Calculated properties

When Na<sub>5</sub>Li<sub>3</sub>Nb<sub>8</sub>O<sub>24</sub> in No. 146 is calculated with evGW0 from r2SCAN, the E<sub>g</sub>^dir (evGW₀) is 5.32 eV.

When calcite-type InBO3 in R-3c is calculated with evGW0 from r2SCAN, the E<sub>g</sub>^dir (evGW₀) is 6.31 eV.

We ran evGW0 from r2SCAN on RbCaH3 in Pm-3m and found that its E<sub>g</sub>^dir (evGW₀) is 6.66 eV.

We ran evGW0 from PBE on Na<sub>2</sub>Ca<sub>2</sub>NCl<sub>3</sub> in No. 166 and found that its E<sub>g</sub>^dir (evGW₀) is 4.14 eV.

When alpha-ZrNI is calculated with evGW0 from PBE, the E<sub>g</sub>^dir (evGW₀) is 2.97 eV.

When KInI<sub>2</sub>Br<sub>2</sub> in No. 9 is calculated with evGW0 from r2SCAN, the E<sub>g</sub>^dir (evGW₀) is 5.28 eV.

When α-PbO2-type SnO<sub>2</sub> is calculated with evGW0 from PBE, the E<sub>g</sub>^dir (evGW₀) is 3.55 eV. Measurements on SnO2 (Pbcn) find a band gap of 3.74 eV (film, optical transmission).

When CaCN<sub>2</sub> in No. 166 is calculated with evGW0 from PBE, the E<sub>g</sub>^dir (evGW₀) is 6.43 eV.

We ran evGW0 from r2SCAN on MgGeN<sub>2</sub> in No. 122 and found that its E<sub>g</sub>^dir (evGW₀) is 4.66 eV. In the lab, MgGeN2 (Pna21) shows a band gap of 4.28 eV (film, optical transmittance).

When BaSrTi<sub>2</sub>O<sub>6</sub> in No. 8 is calculated with evGW0 from r2SCAN, the E<sub>g</sub>^dir (evGW₀) is 4.68 eV. When BaSrTi2O6 (alloy, Pm-3m) is measured, the smallest direct gap is 3.96 eV (film, optical transmittance).

When rock salt CaO is calculated with evGW0 from r2SCAN, the E<sub>g</sub>^dir (evGW₀) is 7.28 eV. When CaO (Fm-3m) is measured, the smallest direct gap is 7.08 eV (assigned to Γ though others put the least direct gap at X, at an unstated temperature).

When Na2Li2SrP2 in R-3m is calculated with evGW0 from r2SCAN, the E<sub>g</sub>^dir (evGW₀) is 2.54 eV.